Simulation summary

Crystal & Symmetry & System & Theory & Remark & Result & experiment \\
\hline
Cu$_3$In$_3$N$_2$Bi$_2$ & P4mm & - & PBEsol & - & formation energy 0.38 eV atom⁻¹ & - \\
cubic lanthanum aluminate & Pm-3m & +2% uniaxial strain along [001] & PBE & - & ΔE vs. the undeformed cell 3.266 meV/atom; applied uniaxial stress (σ > 0 for tension) 4.841 GPa & - \\
VMo$_3$S$_8$ & Imm2 & +1.5% uniaxial strain along [001], other dimensions held & LDA & - & calculated bandgap energy 0.00 eV & - \\
In$_2$Ba$_3$O$_6$ & I4/mmm & -2.4% biaxial strain in the (100) plane, other dimensions held & PBE & - & hole effective mass (harmonic mean over directions) 0.945 m_0; ΔE vs. the undeformed cell 12.83 meV/atom; ⟨σ$_∥$⟩ (tension positive) -5.112 GPa & - \\
BiCuOTe & P4/nmm & +1% biaxial strain in the (001) plane & MACE-MPA-0 (machine-learned potential) & - & cell volume per atom 20.2 Å3/atom & - \\
NiCoPt$_2$Si$_4$ & Pm & at 12 GPa & LDA & - & cell volume per atom 12.4 Å3/atom & - \\
La2Au4AgSn & R-3m & - & MACE-MPA-0 (machine-learned potential) & - & lowest Γ-point phonon frequency excluding acoustic modes (imaginary reported as negative) 25.95 1/cm & - \\
ringwoodite (magnesium orthosilicate) & - & -2% biaxial strain in the (001) plane & PET-OMat-S (machine-learned potential) & - & cell volume per atom 9.4 Å3/atom & unstrained Mg2SiO4 (Fd-3m): volume 9.36 Å³/atom (diffraction) \\
Al$_2$InSb$_2$As & P3m1 & at 6 GPa & LDA & - & electron effective mass m* 0.08 m_0 & - \\
hexagonal lanthanum oxide & - & -2.4% biaxial strain in the (0001) plane & PBE & - & cell volume per atom 16.5 Å3/atom & unstrained La2O3 (Ia-3): volume 18.62 Å³/atom (diffraction) \\
Ni6BSi2 & P-62m & - & PBE & - & density ρ 7.481 g cm⁻³; mean NN distance 2.237 Å; unit-cell parameter a 6.132 Å; lattice parameter c 2.858 Å; avg. 1NN shell distance (Ni site) 2.421 Å & a = 6.105, c = 2.875 Å (Fe2P type (C22)) \\
AlGaO$_3$ & R3c & - & PBE & - & unit-cell parameter a 4.934 Å; lattice parameter c 13.34 Å; density ρ 5.128 g cm⁻³; mean NN distance 1.900 Å & - \\
Cu$_4$NiCo$_3$ & C2 & +1% biaxial strain in the (100) plane, other dimensions held & PBEsol & - & total magnetic moment per atom 0.64 Bohr magnetons per atom & - \\
Sb$_2$V$_2$P$_3$Cl$_3$ & Pmm2 & at 1.5 GPa & AM05 & - & DOS within ~0.2 eV of E$_F$ 0.741 states/eV per atom; spin polarisation in the vicinity of the Fermi level 31.21 %; largest atomic spin magnetic moment 1.692 μB & - \\
TiPd4AlI2 & Imm2 & - & LDA & - & DOS within ~0.2 eV of E$_F$ 0.759 states/eV per atom & - \\
L12 GaPt$_3$ & - & - & PBEsol & - & DOS within ~0.2 eV of E$_F$ 0.622 states/eV per atom; average electron speed at the Fermi level 3.544 10⁵ m/s; G$_{Hill}$ 94.50 GPa; polycrystalline Young's modulus (Hill) 251.7 GPa; c$_{11}$ 346.3 GPa; c$_{12}$ 200.4 GPa & - \\
GeSiO$_3$ & Pm-3m & - & revPBE & - & ν$_{VRH}$ 0.246; longitudinal wave velocity of the polycrystalline aggregate 8.329 km s⁻¹; speed of sound (shear waves, polycrystal) 4.836 km s⁻¹; θ$_D$^el 751.8 K & - \\
Cu$_2$BaS$_2$ & I4/mmm & +1% uniaxial strain along [100] & PBEsol & - & ΔE vs. the undeformed cell 0.648 meV/atom; applied uniaxial stress (σ > 0 for tension) 1.223 GPa & - \\
hexagonal InGaO3 & P63/mmc & - & r2SCAN & - & density ρ 6.713 g cm⁻³; mean NN distance 1.988 Å; unit-cell parameter a 3.321 Å; lattice parameter c 12.05 Å; average In-site bond length (7 nearest neighbors) 2.305 Å & a = 3.31, c = 12.039 Å (diffraction) \\
MoW$_3$O$_{12}$ & R-3 & +2% biaxial strain in the (11-20) plane, other dimensions held & PBE & - & ⟨σ$_∥$⟩ (tension positive) 9.524 GPa & - \\
Al$_2$GaInN$_4$ & R3m & - & PET-OMAD-S (machine-learned potential) & - & formation energy -0.81 eV atom⁻¹ & - \\
Mg3Sb2 & P-3m1 & -0.8% uniaxial strain along [0001] & PBEsol & without LO-TO splitting & maximum zone-center phonon frequency (no LO-TO splitting) 247 1/cm & - \\
AlNb$_6$SiC$_4$ & P-6m2 & +3% shear strain between [11-20] and [1-100] & PBEsol & - & DOS within ~0.4 eV of E$_F$ 0.371 states/eV per atom; ΔE vs. the undeformed cell 4.717 meV/atom; σ$_{shear}$ 3.777 GPa & - \\
cubic MoBaO$_3$ & - & -1% biaxial strain in the (110) plane & MACE-MPA-0 (machine-learned potential) & - & cell volume per atom 14.2 Å3/atom & - \\
ScBe$_5$ & P6/mmm & -1.5% biaxial strain in the (0001) plane, other dimensions held & r2SCAN & - & mean NN distance 2.246 Å; minimum distance from Be to its nearest neighbors 2.179 Å; largest Be–ligand distance in the first coordination shell 2.234 Å & - \\
CoTa & Pm-3m & - & r2SCAN & not the ground state & c$_{12}$ 161.5 GPa; c$_{44}$ 106.7 GPa; largest atomic spin magnetic moment 1.669 μB; ν$_{VRH}$ 0.305 & - \\
Ta8C5 & R-3m & - & PBEsol & - & calculated bandgap energy 0.00 eV & - \\
Zn$_3$Au & Pm-3m & - & PBEsol & without LO-TO splitting & maximum zone-center phonon frequency (no LO-TO splitting) 177 1/cm & - \\
cubic diamond (carbon) & - & +1.2% biaxial strain in the (001) plane & vdW-DF-cx & - & lowest Γ-point phonon frequency excluding acoustic modes (imaginary reported as negative) 1268 1/cm & - \\
InS (indium monosulfide) & - & two-dimensional (2D) nanosheet & PBEsol & - & unit-cell parameter a 3.842 Å; mean NN distance 2.517 Å; thickness d from the bottommost to the topmost atom 5.157 Å; minimum distance from In to its nearest neighbors 2.517 Å; largest In–ligand distance in the first coordination shell 2.778 Å & - \\
HfZrO$_4$ (HZO) & Pmma & - & MACE-MPA-0+D3(BJ) (machine-learned potential) & - & cell volume per atom 21.4 Å3/atom & - \\
Ga$_2$InScO$_6$ & P3m1 & at 2 GPa & SevenNet-0 (machine-learned potential) & - & cell volume per atom 11.8 Å3/atom & - \\